DFT results

With DFT-PBEsol, we obtain for fluorite-type PtSn₂ (uniaxial strain ε = +3% along [111]) a ρ(300 K) of 12.7 μΩ·cm.
With DFT-PBEsol, we obtain for γ-CuTi-type AgZr (uniaxial strain ε = +3.6% along [110]) a ρ(300 K) of 16.6 μΩ·cm.
With DFT (r2SCAN), we obtain for vanadium boride (VB₂) (space group P6/mmm) (same cell size and shape as TaB₂) a ρ(300 K) of 27.8 μΩ·cm. As measured, unstrained VB2 (P6/mmm) has a resistivity of 16 μΩ cm.
With DFT (r2SCAN), we obtain for Os (space group P6₃/mmc) ((0001) plane strained biaxially by +1.6%) a ρ(300 K) of 8.3 μΩ·cm. In the lab, unstrained Os (hcp, P63/mmc) shows a resistivity of 9.5 μΩ cm (273 K).
With DFT (r2SCAN), we obtain for Pt2Si (space group I4/mmm) a ρ(300 K) of 4.2 μΩ·cm. Experimentally, Pt2Si (I4/mmm) has a resistivity of 35.2 μΩ cm (film, 295 K, four-point probe).
With DFT-PBEsol, we obtain for intermetallic Pt₂Al₃ (space group P3̄m1) a ρ(300 K) of 6.2 μΩ·cm.
With DFT (r2SCAN), we obtain for zirconium molybdenum nitride (ZrMoN₂) (space group P6̄m2) a ρ(300 K) of 73.8 μΩ·cm.
With DFT-PBEsol, we obtain for B2 RuSc (biaxially strained by +1% in the (001) plane, cell otherwise fixed) (remark: doubtful: the k-mesh, or the interpolation on it, may be too coarse) a ρ(300 K) of 8.6 μΩ·cm.
With DFT (r2SCAN), we obtain for PtCu (space group P-6m2) (on the lattice of AlCu) a ρ(300 K) of 4.8 μΩ·cm.
With DFT (r2SCAN), we obtain for AlB2-type B₂Mg (space group P6/mmm) (uniaxial strain ε = +0.8% along [0001]) a ρ(300 K) of 6.8 μΩ·cm. Experimentally, unstrained B2Mg (P6/mmm) has a resistivity of 9.6 μΩ cm (polycrystal, 300 K).
With DFT-PBEsol, we obtain for intermetallic TiRhAl₂ (space group P4/mmm) a ρ(300 K) of 24.1 μΩ·cm.
With DFT-PBEsol, we obtain for hafnium titanium carbide (HfTi₂C₃) (space group P3̄m1) a ρ(300 K) of 14.0 μΩ·cm.